Simulation summary

With DFT (PBEsol), we obtain for the YNi2Zn3(30-31) surface in P6/mmm (no spin) a vacuum work function of 3.9 eV.
With DFT (PBEsol), we obtain for the LaNi2In2(20-1) surface in C2/m (no spin) a vacuum work function of 3.4 eV.
With DFT (r2SCAN), we obtain for MoSi2 in Pnma a current spin polarization P (majority minus minority) of 0.00 %, a smallest principal plasma frequency of 1.37 eV, a free-carrier plasma frequency along the direction where it is highest of 1.66 eV, an electron mean free path–resistivity product λρ_0 of 95.7 10⁻¹⁶ Ω m², a resistivity times electron mean free path along the axis where the product is smallest of 84.4 10⁻¹⁶ Ω m² and a (ρλ)_max (worst axis) of 103.5 10⁻¹⁶ Ω m².
Calculations on LiCuVO4 in Imma with DFT (r2SCAN) yield a site magnetic moment (max.) of 0.67 μB, a net magnetization of 0.00 T and a min(E_non-FM) − EFM of -4 meV per magnetic atom. In the lab, LiCuVO4 (Imma) shows an ordered moment of 0.31 μB (for Cu, by neutron diffraction, on a single crystal) and a saturation moment per atom of 0.1643 μB (single crystal, in a saturating field, along c, 1.3 K, pulsed-field magnetisation).
With DFT (r2SCAN), we obtain for the YNiGe(101) surface in Pnma (remark: on (101), nearest to Ni and Y) a CH4 dissociated-state energy with the fragments next to each other (r2SCAN meta-GGA) of 0.17 eV.
With DFT (r2SCAN), we obtain for Mg2As2O7 in C2/c a formation enthalpy of -2.0 eV atom⁻¹.
With DFT (r2SCAN), we obtain for ReB2-type WB2 in P63/mmc a ρ_calc of 11.94 g/cm³, a formation energy ΔEcp relative to the most competing phases of -35 meV per atom, a cohesive energy of 7.14 eV atom⁻¹ and an electronic DOS g(EF) of 0.11 per eV per atom. Experiment gives WB2 (hexagonal) a density of 12.75 g/cm³.
With hybrid DFT (HSE06), we obtain for CsNd2CuSe3S in Cmcm (remark: 4f levels left out) a theoretical band gap of 1.6 eV.
With DFT (r2SCAN), we obtain for Ni12GaB5 in Immm an atomic volume of 9 Å³/atom.
With DFT (r2SCAN), we obtain for Ca2TaSbO7 in C2/m a bulk elastic modulus of 165 GPa.
Calculations on Fe7Ga3 in C2/m with DFT (r2SCAN) yield a ρ_calc of 8.06 g/cm³, a formation energy ΔEcp relative to the most competing phases of 18 meV per atom, a cohesive energy of 4.22 eV atom⁻¹ and an electronic DOS g(EF) of 0.42 per eV per atom.
Calculations on OsIr3 in P63/mmc with DFT (r2SCAN) yield a ρ_calc of 22.45 g/cm³, a formation energy ΔEcp relative to the most competing phases of 79 meV per atom, a cohesive energy of 7.31 eV atom⁻¹ and an electronic DOS g(EF) of 1.02 per eV per atom.
With r²SCAN+rVV10, we obtain for Ge2SeS in P21/m a bulk elastic modulus of 30 GPa.
With DFT (r2SCAN), we obtain for Sn5Te6 in P-1 a formation enthalpy of -0.2 eV atom⁻¹.
With DFT (r2SCAN), we obtain for BaPt4P6 in R-3 an atomic volume of 18 Å³/atom.
Calculations on L21 ScCo2Ge with DFT (r2SCAN) yield a site magnetic moment (max.) of 1.16 μB, a net magnetization of 0.00 T, an abs((N_↑ − N_↓)/(N_↑ + N_↓)) at EF of 0.00 % and a min(E_non-FM) − EFM of -33 meV per magnetic atom.